## AgAlS2 in P3m1, #156, ε_[1-100] = +1%, uniaxial
PBEsol results
a: 3.519 Å
unit-cell parameter c: 6.739 Å
mass density: 4.601 g/cc
mean nearest-neighbour distance: 2.397 Å
d_min(Ag–first shell): 2.390 Å
d_max from Ag to its first coordination shell: 2.657 Å
experiment: unstrained AgAlS2 (chalcopyrite, I-42d): density = 3.94 g/cm³; unstrained AgAlS2 (P3m1): a = 3.5, c = 6.84 Å (diffraction)

## Ga3AlP2As2 in P-4m2
PBEsol results
a: 3.934 Å
unit-cell parameter c: 11.09 Å
mass density: 4.334 g/cc
mean nearest-neighbour distance: 2.399 Å

## TiTaSi4 in C2/m, #12, ε_biax = -0.5% in the (001) plane
PBEsol results
a: 13.52 Å
unit-cell parameter b: 3.508 Å
unit-cell parameter c: 7.194 Å
mass density: 6.643 g/cc
mean nearest-neighbour distance: 2.490 Å
d_min(Ti–first shell): 2.565 Å

## HfZrSe4 in P-4m2, at 3 GPa
WC results
atomic volume: 22.7 Å3/atom

## GeSi2 in Cm, +1% uniaxial strain along [010]
PET-OMAD-S (machine-learned potential) results
energy relative to the unstrained structure: 0.792 meV/atom
uniaxial tensile stress (negative in compression): 1.211 GPa

## ordered W0.25Mo0.75N in P2/m, #10
BLYP results
remark: doubtful: it includes the strain energy of another functional's geometry
E_form: -0.49 eV per atom

## Ni in Fm-3m
MACE-MPA-0 (machine-learned potential) results
atomic volume: 10.9 Å3/atom
experiment: volume = 10.94 Å³/atom (diffraction)

## CdHg2Zn5Se8 in Pm, #6
PBE results
remark: doubtful: it includes the strain energy of another functional's geometry
E_form: -0.48 eV per atom

## CrMoN2 in Pmm2, #25, in the WMoN2 lattice
PBEsol results
calculated VBM–CBM gap: 0.00 eV

## Ta2MoHg in Fm-3m, #225, at 12 GPa
LDA results
lowest zone-center optical phonon frequency (negative if imaginary): 132.2 1/cm

## Cd7S5Se2 in R3m, #160, -4.5% equibiaxial strain in (0001), other strain components zero
PBE results
mean nearest-neighbour distance: 2.517 Å
d_min(Cd–first shell): 2.491 Å
d_max from Cd to its first coordination shell: 2.602 Å

## Tl2NiZrTe4 in I-42m, #121
LDA results
DOS near EF (about ±0.2 eV): 1.037 states/eV per atom
electron spin polarization in an energy window around EF: -5.54 %
largest single-site spin moment (m_max): 0.234 μ_B

## Ge4SSe2Te in Pm, #6, ε_[010] = +3%, uniaxial
rev-vdW-DF2 results
atomic volume: 24.3 Å3/atom

## ScTaC2 in R-3m
PBE+SOC results
DOS near EF (about ±0.2 eV): 0.143 states/eV per atom

## wurtzite BN
RPBE results
E_form: -1.29 eV per atom
experiment: formation enthalpy = -263.2 kJ/mol (powder, 298.15 K, fluorine bomb calorimetry)

## RuAgO3 in Fd-3m, #227, ε_[111] = +0.5%, uniaxial
LDA results
DOS near EF (about ±0.4 eV): 0.768 states/eV per atom
energy relative to the unstrained structure: 0.135 meV/atom
uniaxial tensile stress (negative in compression): 0.991 GPa